Compound & Symmetry & Case & Functional & Result & experiment \\
\hline
CaTa$_{2}$O$_{6}$ & Pnma & - & r2SCAN & bulk modulus 141 GPa & - \\
Ni$_{6}$GaSi & P4/mmm & - & r2SCAN & net moment 0.16 μB/atom & - \\
HfNbB$_{4}$ & R$\bar{3}$m & - & r2SCAN & volume 9.9 Å³/atom & - \\
phe-BeP$_{2}$N$_{4}$ & - & - & r²SCAN+rVV10 & energy of formation -0.91 eV/atom & - \\
X1-Lu$_{2}$SiO$_{5}$ & - & - & r²SCAN+rVV10 & bulk modulus 126 GPa & Lu2SiO5 (C2/c): bulk modulus = 113 GPa (polycrystal, 295 K, impulse excitation) \\
NaLa$_{7}$Zr$_{6}$N$_{14}$ & R$\bar{3}$ & (10$\bar{1}$1) surface & r2SCAN & surface energy 0.99 J/m2 & - \\
TiC53 & F-43m & (110) surface & r2SCAN & surface energy 3.45 J/m2 & - \\
GaTiTeSeSCl & P-3m1 & (0001) surface & r²SCAN+D4 & surface energy 0.12 J/m2 & - \\
Zr$_{3}$Co$_{4}$Si$_{4}$ & Immm & - & PBEsol & phonon-limited resistivity at 300 K 40.6 μΩ cm & - \\
Cu$_{2}$GaAlO$_{4}$ & Pc & N$_{O}$ & the study of a defect (r²SCAN, against HSE06's band edges) & defect's formation energy in mid-gap, under the growth that favours it 2.33 eV & - \\
Zr$_{3}$Zn & Pm$\bar{3}$n & O$_{i}$ & r2SCAN & binding energy of one added O atom 4.68 eV; volume that one added O atom takes up 11.8 Å³; change of the cell's net moment with one O atom added 0.00 μB & - \\
Mo$_{2}$Au$_{2}$CO$_{2}$ & R$\bar{3}$m & (0001) surface & PBEsol & surface energy 0.01 J/m2 & - \\
Y$_{2}$GaRhW$_{2}$O$_{12}$ & P2$_{1}$ & - & r2SCAN & bulk modulus 183 GPa & - \\
NbS$_{2}$Cl$_{2}$ & C2/m & (11$\bar{2}$) surface & r²SCAN+D4 & surface energy 0.23 J/m2 & - \\
ZrGa$_{2}$Al & I4/mmm & (213) surface & r2SCAN & work function 3.93 eV & - \\
NaSc7Ta4WC9F6 & P1 & - & r2SCAN & shear modulus 67 GPa; Young's modulus 162 GPa & - \\